Calculated properties

GGA-PBEsol predicts that a (10-10) film of BaCl2 (about 14 Å thick) has an ionization potential of 6.86 eV.
GGA-PBEsol predicts that Ni2As (space group P-62m) (remark: doubtful) has a ΔE_f of -0.23 eV atom⁻¹.
rSCAN gives Sn2Ge2Se3Te (space group Pm) a hole effective mass m_h* harmonically averaged over directions of 0.270 m₀.
PET-OMAD-S (machine-learned potential) gives a neutral nitrogen monovacancy in Ti2CN (space group R-3m) (pure-element reservoirs, 28-atom supercell) a defect formation energy of 3.19 eV.
optB88-vdW gives LaNbGe3 (space group P63/mmc) (remark: doubtful: it includes the strain energy of another functional's geometry) a ΔE_f of -0.61 eV atom⁻¹.
GGA-PBEsol gives the (110) zincblende boron nitride surface (9.0 Å thick layer) an electron affinity of 4.49 eV. Experimentally, BN (cubic, F-43m) has an electron affinity of -0.3 eV.
r2SCAN+rVV10 predicts that a freestanding sheet of NbWSe4 (space group C2/m) (2L) has a work function φ of 5.59 eV.
rev-vdW-DF2 gives NbWSSe3 (space group P3m1) a unit cell dimension a of 3.336 Å and a unit cell dimension c of 12.79 Å.
PW91 gives 3R-molybdenum(IV) telluride (space group R3m) (remark: doubtful: it includes the strain energy of another functional's geometry) a ΔE_f of -0.28 eV atom⁻¹. In experiments on MoTe2 (P21/m), the formation enthalpy is -84 kJ/mol (powder, 298.15 K, quoted from O'Hare and Hope).
MACE-MPA-0 (machine-learned potential) gives an indium-for-scandium substitution in Sc2GaN3 (space group P-3m1) (substitution level 1/8) an energy of substitution of 4.56 eV.
GGA-PBE gives a (111)-oriented surface of auricupride (AuCu3) (8.7 Å thick layer) a surface energy per unit area of 1.09 J/m2.
HSEsol gives orthorhombic perovskite potassium metaniobate a calculated widest band gap in the vicinity of the Fermi level of 3.458 eV and a calculated HOMO-LUMO gap of 3.458 eV.